Computed values

formula	symmetry	system	functional	remark	result	measured
MgZrTa2O8	Cm	+3% biaxial strain in the (001) plane, other dimensions held	PBE	-	mean in-plane stress σ∥ (positive = tensile) 8.832 GPa	-
SnSiO4	Cmmm	-	PBEsol	without LO-TO splitting	highest-frequency Γ mode without LO–TO splitting 826 cm-1	-
scheelite-type PbWO4	-	-	r2SCAN	-	V/N 15 Å3/atom	volume = 15.28 Å³/atom (diffraction)
Cu2InAlO4	C2/m	-0.5% equibiaxial strain in (010)	PBE+U+D3	-	theoretical smallest valence-to-conduction band gap at the same k-point 1.472 eV	-
Hf2Zr2Se5Te3	Pm	-1.2% equibiaxial strain in (100)	PBE+D3(BJ)	-	a-axis length 9.166 Å; lattice constant b 3.723 Å; c-axis length 8.996 Å; D_calc 7.130 g/cm3; nearest-neighbor distance averaged over all atoms 2.712 Å; shortest Zr nearest-neighbour distance 2.662 Å	-
B1 KH	-	-	PBE	-	compression modulus 14 GPa	bulk modulus = 15.6 GPa (powder, high-pressure X-ray diffraction)
MgHfTiO5	Amm2	-1.2% uniaxial strain along [001]	PBEsol	doubtful	CBM effective mass 3.01 mₑ	-
MgHgSe2	Pm	+1% biaxial strain in the (001) plane	PBEsol	-	theoretical smallest valence-to-conduction band gap at the same k-point 0.430 eV	-
In2B3Sb5	R3m	-	PET-OMat-S (machine-learned potential)	-	V/N 24 Å3/atom	-
Si3Ge5	Cm	-	GFN1-xTB (tight binding)	-	V/N 23 Å3/atom	-
NbWMoSi6	I4mm	-	PBE	-	V/N 14 Å3/atom	-
BaSrTi2O6	Amm2	-1.2% equibiaxial strain in (001)	SevenNet-l3i5+D3(BJ) (machine-learned potential)	without LO-TO splitting	highest-frequency Γ mode without LO–TO splitting 749 cm-1	-
BaSnTi2O6	Pmm2	-	PBE	-	theoretical smallest valence-to-conduction band gap at the same k-point 1.548 eV	-
SnBiSbTe4	-	atomically thin sheet, in-plane strain: +3%, biaxial	PBEsol	-	lowest optical phonon frequency at Γ (imaginary shown as negative) 29.55 cm-1	-
Ga3Al2AsSb4	Cm	-2% equibiaxial strain in (001)	PBEsol	-	V/N 27 Å3/atom	-
α-quartz SiO2	-	under 6 GPa	PBEsol	-	theoretical smallest valence-to-conduction band gap at the same k-point 6.229 eV	SiO2 (P42/mnm) at ambient pressure: optical gap = 8.75 eV (single crystal, 290 K, optical absorption threshold)